KInO2 (P63/mmc, hexagonal) | GGA-PBEsol | E_onset (α = 10 μm⁻¹): 3.483 eV | R(589 nm): 13.26 % | refractive index at a wavelength of 589 nm: 2.145 | absorption index k at 589 nm: 0.000 | refractive index at a wavelength of 193 nm: 2.150 | absorption index k at 193 nm: 0.852
HfTiZr2S2Se6 (Pm, monoclinic), 1/1 superlattice | OFR2 | E_onset (α = 10 μm⁻¹): 1.358 eV | R(589 nm): 45.06 % | refractive index at a wavelength of 589 nm: 3.547 | absorption index k at 589 nm: 2.269 | refractive index at a wavelength of 193 nm: 1.597 | absorption index k at 193 nm: 1.829
AuO (C2/m) | TASK | E_onset (α = 10 μm⁻¹): 0.829 eV | R(589 nm): 35.75 % | refractive index at a wavelength of 589 nm: 3.475 | absorption index k at 589 nm: 1.268 | refractive index at a wavelength of 193 nm: 1.929 | absorption index k at 193 nm: 1.380
LiBSe2 (I-42d) | DSH | E_onset (α = 10 μm⁻¹): 4.981 eV | R(589 nm): 17.57 % | refractive index at a wavelength of 589 nm: 2.443 | absorption index k at 589 nm: 0.000 | refractive index at a wavelength of 193 nm: 3.148 | absorption index k at 193 nm: 1.578
Zn2C (Fm-3m, cubic) | r²SCAN | E_onset (α = 10 μm⁻¹): 1.679 eV | R(589 nm): 39.34 % | absorption index k at 589 nm: 1.002 | refractive index at a wavelength of 193 nm: 2.160 | absorption index k at 193 nm: 2.696
K2ScInO4 (P-3m1, trigonal), 1/1 superlattice | GGA-PBEsol | E_onset (α = 10 μm⁻¹): 4.352 eV | R(589 nm): 12.74 % | refractive index at a wavelength of 589 nm: 2.110 | absorption index k at 589 nm: 0.000 | refractive index at a wavelength of 193 nm: 2.175 | absorption index k at 193 nm: 0.784
SrMgPF (P4/nmm, tetragonal) | r²SCAN | E_onset (α = 10 μm⁻¹): 3.558 eV | R(589 nm): 19.43 % | refractive index at a wavelength of 589 nm: 2.576 | absorption index k at 589 nm: 0.000 | refractive index at a wavelength of 193 nm: 1.055 | absorption index k at 193 nm: 2.276
ScN (P42/mnm, tetragonal) | GW (G0W0@HSE06) | E_onset (α = 10 μm⁻¹): 4.592 eV | R(589 nm): 16.53 % | refractive index at a wavelength of 589 nm: 2.370 | absorption index k at 589 nm: 0.000 | refractive index at a wavelength of 193 nm: 2.920 | absorption index k at 193 nm: 1.591; vs experimental value: ScN (Fm-3m): refractive index = 2.46
zinc-blende BP (F-43m) | GGA-PBEsol | E_onset (α = 10 μm⁻¹): 3.482 eV | R(589 nm): 28.85 % | refractive index at a wavelength of 589 nm: 3.321 | absorption index k at 589 nm: 0.000 | refractive index at a wavelength of 193 nm: 2.575 | absorption index k at 193 nm: 3.844; vs experimental value: refractive index = 2.98 (single crystal, Brewster angle at 778 nm)
cubic CaTiO3 (Pm-3m, cubic) | DD-r2SCANH | E_onset (α = 10 μm⁻¹): 4.451 eV | R(589 nm): 14.70 % | refractive index at a wavelength of 589 nm: 2.244 | absorption index k at 589 nm: 0.000 | refractive index at a wavelength of 193 nm: 2.362 | absorption index k at 193 nm: 1.788; vs experimental value: CaTiO3 (perovskite, Pnma): refractive index = 2.34 (at 589 nm)
TlAgS (P4/nmm, tetragonal) | rev-vdW-DF2 | E_onset (α = 10 μm⁻¹): 1.047 eV | R(589 nm): 37.64 % | refractive index at a wavelength of 589 nm: 3.749 | absorption index k at 589 nm: 1.222 | refractive index at a wavelength of 193 nm: 1.546 | absorption index k at 193 nm: 2.094
CuAgSc2S4 (P2221, orthorhombic), 2/2 superlattice | HSE06 | E_onset (α = 10 μm⁻¹): 3.328 eV | R(589 nm): 18.71 % | refractive index at a wavelength of 589 nm: 2.525 | absorption index k at 589 nm: 0.000 | refractive index at a wavelength of 193 nm: 2.034 | absorption index k at 193 nm: 1.284
delafossite CuAlO2 (R-3m) | r²SCAN | E_onset (α = 10 μm⁻¹): 2.916 eV | R(589 nm): 18.19 % | refractive index at a wavelength of 589 nm: 2.487 | absorption index k at 589 nm: 0.000 | refractive index at a wavelength of 193 nm: 1.558 | absorption index k at 193 nm: 0.700
Mg2SnGeO6 (C2/m, monoclinic), 1/1 superlattice | GW (G0W0@r2SCAN) | E_onset (α = 10 μm⁻¹): 5.884 eV | R(589 nm): 8.732 % | refractive index at a wavelength of 589 nm: 1.839 | absorption index k at 589 nm: 0.000 | refractive index at a wavelength of 193 nm: 2.099 | absorption index k at 193 nm: 0.239
ScGaInAlN4 (Pm, monoclinic), 1/1 superlattice | GAM (remark: doubtful: the cells may differ in a second way, such as a distortion that only some of them made, so their differences needn't come from the stated change) | E_onset (α = 10 μm⁻¹): 3.223 eV
RbCuC2 (P4/mmm, tetragonal) | r²SCAN | E_onset (α = 10 μm⁻¹): 2.245 eV | refractive index at a wavelength of 193 nm: 1.528 | absorption index k at 193 nm: 0.350
LaYAl2O6 (P4/mmm), 2 + 2 superlattice | HSE06 | E_onset (α = 10 μm⁻¹): 6.521 eV | R(589 nm): 10.86 % | refractive index at a wavelength of 589 nm: 1.983 | absorption index k at 589 nm: 0.000 | refractive index at a wavelength of 193 nm: 2.559 | absorption index k at 193 nm: 0.136
BaCaMg4Sb4 (Cmme, orthorhombic), 2/2 superlattice | PBE0 | E_onset (α = 10 μm⁻¹): 2.509 eV | R(589 nm): 34.27 % | refractive index at a wavelength of 589 nm: 3.823 | absorption index k at 589 nm: 0.055 | refractive index at a wavelength of 193 nm: 1.111 | absorption index k at 193 nm: 2.440
Cu2GeSSe2 (Cmc21, orthorhombic) | HSE06 | E_onset (α = 10 μm⁻¹): 1.663 eV | R(589 nm): 30.04 % | refractive index at a wavelength of 589 nm: 3.000 | absorption index k at 589 nm: 1.073 | refractive index at a wavelength of 193 nm: 2.135 | absorption index k at 193 nm: 1.352
Si (P43212) | HSEsol | E_onset (α = 10 μm⁻¹): 2.317 eV | R(589 nm): 48.43 % | refractive index at a wavelength of 589 nm: 5.575 | absorption index k at 589 nm: 0.105 | refractive index at a wavelength of 193 nm: 1.014 | absorption index k at 193 nm: 2.924; vs experimental value: Si (Fd-3m): refractive index = 3.48 (at 1550 nm)
La4Se3S3 (Pm), 1 + 1 superlattice | HSE06 | E_onset (α = 10 μm⁻¹): 2.984 eV | R(589 nm): 25.54 % | refractive index at a wavelength of 589 nm: 3.041 | absorption index k at 589 nm: 0.069 | refractive index at a wavelength of 193 nm: 2.275 | absorption index k at 193 nm: 2.184
Ga2Te3 (I41md, tetragonal) | PBE0 | E_onset (α = 10 μm⁻¹): 3.408 eV | R(589 nm): 21.73 % | refractive index at a wavelength of 589 nm: 2.746 | absorption index k at 589 nm: 0.000 | refractive index at a wavelength of 193 nm: 2.200 | absorption index k at 193 nm: 2.137
AlAs (P42/mnm) | r²SCAN | E_onset (α = 10 μm⁻¹): 3.084 eV | R(589 nm): 27.21 % | refractive index at a wavelength of 589 nm: 3.181 | absorption index k at 589 nm: 0.004 | refractive index at a wavelength of 193 nm: 1.636 | absorption index k at 193 nm: 2.730; vs experimental value: AlAs (F-43m): refractive index = 3.18 (near the band-gap wavelength)
SbNbO4 (Cmc21, orthorhombic) | r2SCAN+rVV10 | E_onset (α = 10 μm⁻¹): 3.164 eV | R(589 nm): 19.15 % | refractive index at a wavelength of 589 nm: 2.556 | absorption index k at 589 nm: 0.000 | refractive index at a wavelength of 193 nm: 2.137 | absorption index k at 193 nm: 1.523; vs experimental value: SbNbO4 (stibiocolumbite, Pna21): refractive index = 2.419 (at 589 nm, middle principal value, natural mineral, may contain Ta)
CaSb2O4 (C2/m) | TASK | E_onset (α = 10 μm⁻¹): 4.739 eV | R(589 nm): 12.10 % | refractive index at a wavelength of 589 nm: 2.067 | absorption index k at 589 nm: 0.000 | refractive index at a wavelength of 193 nm: 2.197 | absorption index k at 193 nm: 1.039
InBiV2O8 (I-4, tetragonal), 1/1 superlattice | LDA+U | E_onset (α = 10 μm⁻¹): 2.349 eV | R(589 nm): 27.72 % | refractive index at a wavelength of 589 nm: 3.224 | absorption index k at 589 nm: 0.010 | refractive index at a wavelength of 193 nm: 2.466 | absorption index k at 193 nm: 2.080
Cu2ScAlO4 (R-3m, rhombohedral), 1/1 superlattice | DSH (remark: doubtful: differences from other cells or methods may come from unequal k-meshes, smearings or other settings) | E_onset (α = 10 μm⁻¹): 4.766 eV | R(589 nm): 12.29 % | refractive index at a wavelength of 589 nm: 2.080 | refractive index at a wavelength of 193 nm: 2.454 | absorption index k at 193 nm: 1.659
ZnSiO3 (R3c, rhombohedral) | LAK | E_onset (α = 10 μm⁻¹): 6.313 eV | R(589 nm): 9.166 % | refractive index at a wavelength of 589 nm: 1.868 | absorption index k at 589 nm: 0.000 | refractive index at a wavelength of 193 nm: 2.162 | absorption index k at 193 nm: 0.167; vs experimental value: ZnSiO3 (amorphous): refractive index = 1.65 (at 589 nm)
LiScS2 (P3m1, trigonal) | GGA-PBEsol | E_onset (α = 10 μm⁻¹): 2.378 eV | R(589 nm): 31.18 % | refractive index at a wavelength of 589 nm: 3.529 | absorption index k at 589 nm: 0.010 | refractive index at a wavelength of 193 nm: 1.936 | absorption index k at 193 nm: 1.755
RbO (Cmce) | PBE0 | E_onset (α = 10 μm⁻¹): 5.217 eV | R(589 nm): 5.219 % | refractive index at a wavelength of 589 nm: 1.592 | absorption index k at 589 nm: 0.000 | refractive index at a wavelength of 193 nm: 1.615 | absorption index k at 193 nm: 0.067
scheelite-type YTaO4 | HSE06 | E_onset (α = 10 μm⁻¹): 6.409 eV | R(589 nm): 11.84 % | refractive index at a wavelength of 589 nm: 2.049 | absorption index k at 589 nm: 0.000 | refractive index at a wavelength of 193 nm: 2.813 | absorption index k at 193 nm: 0.156
PbS2 (Pnnm) | GGA-PBEsol | E_onset (α = 10 μm⁻¹): 1.014 eV | R(589 nm): 31.79 % | refractive index at a wavelength of 589 nm: 3.393 | absorption index k at 589 nm: 0.773 | refractive index at a wavelength of 193 nm: 1.732 | absorption index k at 193 nm: 1.684